Simulation summary

Formula	Symmetry	Case	Theory	Remark	Result	experiment
Ga4Se3S	P3m1	+2% biaxial strain in the (0001) plane, other dimensions held	HSEsol	-	calculated E_g^dir 1.282 eV	-
Tb₂NiGa₁₂	P4/nbm	-	DFT (PBE)	-	ΔE_f -0.4 eV per atom	-
WMoSe₂Te₂	Cm	uniaxially strained by +2.4% along [010]	DFT-LDA	-	CBM effective mass 0.55 m_0	-
RhNi₃Al₄	P4/mmm	-	DFT (PBEsol)	-	ΔE_f -0.8 eV per atom	-
ordered Si₂.₅Ge₀.₅N₄	Pm	under biaxial strain of -0.75% in the (001) plane	DFT (PBE)	-	lattice constant a 7.661 Å; lattice constant b 2.932 Å; unit-cell parameter c 7.759 Å; mass per unit volume 3.558 g/cm^3; mean nearest-neighbor separation 1.745 Å; shortest Si–neighbor distance in the first coordination shell 1.724 Å	-
Li₂Co₃NbO₈	R3̄m	-	DFT (PBE)	-	hole conductivity effective mass (directional harmonic mean) 2.778 m_0	-
zinc-blende indium(III) phosphide	-	under biaxial strain of -1% in the (001) plane	DFT (PBE)	-	volume per atom 26 Å³ per atom	unstrained InP (F-43m): volume = 25.41 Å³/atom (diffraction)
WMoS₃Te	P3m1	-	PET-MAD-S 1.6+D3(BJ) (machine-learned potential)	-	volume per atom 20 Å³ per atom	-
MgHgSe2	R3m	on the lattice of MgHgS2	SevenNet-l3i5 (machine-learned potential)	without LO-TO splitting	highest phonon wavenumber at q = 0 (without LO–TO splitting) 323 1/cm	-
La₂MnScO₆	P4/mmm	external pressure of 3 GPa	DFT (PBEsol)	-	volume per atom 12 Å³ per atom	-
AgAl	P6̄m2	under biaxial strain of +1% in the (0001) plane	SevenNet-0 (machine-learned potential)	-	energy relative to the unstrained structure 0.973 meV per atom; half-trace of the in-plane stress tensor (compression negative) 0.908 GPa	-
HfZrTi2O8	P2	+1% uniaxial strain along [010]	r2SCAN meta-GGA	-	volume per atom 11 Å³ per atom	-